Calculated properties

| Crystal | Symmetry | System | Method | Remark | Result | lab value |
|---|---|---|---|---|---|---|
| ScGa2AlN4 | P-42m | +1% biaxial strain in the (001) plane, other dimensions held | DFT-PBEsol | - | electron effective mass 0.26 m0 | - |
| TiHf₂O₆ | No. 164 | - | DFT-PBEsol | - | calculated E_gap 1.87 eV | - |
| Zn₃CdS₄ | No. 6 | -2.4% (100) biaxial strain, out-of-plane dimension fixed | DFT-PBEsol | - | static dielectric constant ε0 8.6 | - |
| Mo₃TaN₄ | No. 10 | - | PET-MAD-S 1.6 (machine-learned potential) | - | mean atomic volume 10.2 Å³/atom | - |
| NaKGeAs₂ | No. 46 | biaxial ε∥ = -0.5%, (001) plane | DFT-PBE | - | mean atomic volume 29.1 Å³/atom | - |
| Al₂LuYO₆ | No. 164 | biaxial ε∥ = +2%, (0001) plane | HSE06@PBE | - | calculated E_gap 5.23 eV | - |
| Co₂CaSrO₅ | No. 47 | - | LDA+U | - | net magnetic moment μ 0.61 μB per atom | - |
| AgW₃Ta | No. 8 | uniaxially strained by +1% along [001] | PET-OMAD-S (machine-learned potential) | - | mean atomic volume 16.2 Å³/atom | - |
| CdMgSc₆C₂ | No. 225 | biaxial ε∥ = -1.5%, (001) plane | DFT-PBE | - | average DOS within approximately ±0.2 eV of the Fermi level 1.244 states/eV per atom; avg. in-plane stress (+ = tension) -2.438 GPa | - |
| Al₃NiRu₂ | No. 47 | uniaxially strained by +0.75% along [100] | PET-MAD-S 1.6 (machine-learned potential) | - | energy difference ΔE with respect to the unstrained lattice 0.509 meV atom⁻¹; uniaxial stress (tension positive) 1.699 GPa | - |
| platinum monosilicide | No. 198 | - | WC | - | mean atomic volume 14.9 Å³/atom | PtSi (Pnma): volume 14.95 Å³/atom (diffraction) |
| NiPd₂PtSi₄ | No. 6 | - | DFT-r2SCAN | - | average DOS within approximately ±0.2 eV of the Fermi level 0.276 states/eV per atom | - |
| AgLiSe | No. 129 | biaxial ε∥ = +1%, (001) plane | revTPSS | - | mean atomic volume 17.7 Å³/atom | - |
| In₂SeS | No. 156 | under 4.5 GPa | PBE0 | - | calculated smallest valence-to-conduction band gap at the same k-point 2.152 eV | - |
| InScN₂ | No. 164 | - | DFT-PBE | without LO-TO splitting | highest Γ-point phonon frequency 607 cm⁻¹ | - |
| VK₂Si₃O₉ | No. 146 | - | PBE+U | - | enthalpy of formation -2.93 eV atom⁻¹ | - |
| manganese mononitride | No. 119 | biaxial ε∥ = +1.5%, (001) plane | DFT-PBE | - | net magnetic moment μ 0.00 μB per atom | - |
| LaSbIn₂O₆ | No. 164 | under 1.5 GPa | DFT-PBEsol | - | calculated smallest valence-to-conduction band gap at the same k-point 2.311 eV | - |
| AlGaScInO₆ | No. 146 | uniaxially strained by +0.75% along [0001] | MACE-MPA-0 (machine-learned potential) | - | energy difference ΔE with respect to the unstrained lattice 0.459 meV atom⁻¹; uniaxial stress (tension positive) 1.821 GPa | - |
| Pd₄LaCaGe₄ | No. 12 | uniaxially strained by +3% along [010] | DFT-PBEsol | - | mean atomic volume 19.0 Å³/atom | - |
| Cu4CdZnSn2S8 | P-42m | +0.5% biaxial strain in the (001) plane | DFT-PBEsol | - | strain perpendicular to the (001) plane -0.648 % | - |
| SnSi2O6 | C222 | - | DFT-r2SCAN | - | mean atomic volume 16.2 Å³/atom | - |
| cubic lithium iodide | - | - | MACE-MPA-0 (machine-learned potential) | without LO-TO splitting | highest Γ-point phonon frequency 88 cm⁻¹ | LiI (Fm-3m): highest zone-centre phonon 144 cm⁻¹ (film, far-infrared transmission) |
| Ge3Si3N8 | Cc | -1.2% biaxial strain in the (001) plane | DFT-PBE | - | calculated E_gap 3.46 eV | - |
| Fe6PtPd5 | P4/mmm | -2.4% uniaxial strain along [100] | DFT-PBE | - | average DOS within approximately ±0.4 eV of the Fermi level 0.748 states/eV per atom; electron spin polarization in an energy window around EF -55.13 %; largest on-site spin moment 2.925 μB; uniaxial stress (tension positive) -7.366 GPa | - |
| Cd3SSeTe | P3m1 | +3% biaxial strain in the (0001) plane | DFT (LDA) | - | energy difference ΔE with respect to the unstrained lattice 13.50 meV atom⁻¹; avg. in-plane stress (+ = tension) 2.572 GPa | - |
| CoMnB₂ | No. 31 | uniaxially strained by +1% along [100] | revPBE | - | average DOS within approximately ±0.2 eV of the Fermi level 0.495 states/eV per atom; electron spin polarization in an energy window around EF -50.09 %; largest on-site spin moment 1.640 μB | - |
| GeSi₇ | No. 38 | under 1.5 GPa | DFT-PBEsol | - | mean atomic volume 20.0 Å³/atom | - |
| AuPdCo2Ge4 | Pm | - | RPBE | - | calculated E_gap 0.00 eV | - |
| Ti₂ZrHfS₈ | No. 38 | - | MACE-MPA-0 (machine-learned potential) | - | mean atomic volume 19.2 Å³/atom | - |
| MnAg₇As₄ | No. 111 | - | DFT-PBE | - | enthalpy of formation 0.12 eV atom⁻¹ | - |
| CuCdZnO₃ | No. 99 | - | r²SCAN+rVV10 | - | enthalpy of formation -0.87 eV atom⁻¹ | - |